ordered Sr₀.₅Ca₀.₅O₂ (C2), (001) plane strained biaxially by -1.5% by PET-OMat-S (machine-learned potential) => strain energy per atom 2.725 meV per atom, mean in-plane stress (negative in compression) -2.050 GPa
Zr₂TiNi (P4/mmm) by PBEsol+DMFT => highest long-lived on-site d-electron moment in the paramagnetic (PM) phase 0.141 μB, maximum equal-time d-shell moment 1.651 μB, mass enhancement m*/m 1.128
CdMgZnTe₃ (Cc) by TASK => me* 0.19 m_e
scheelite-type ScVO4 (I41/a), +1.5% biaxial strain in the (001) plane by DD-r²SCANH => calculated lowest direct bandgap 4.347 eV; vs measured: unstrained ScVO4 (I41/amd): optical gap = 3.49 eV (77 K, lowest band of the luminescence excitation spectrum)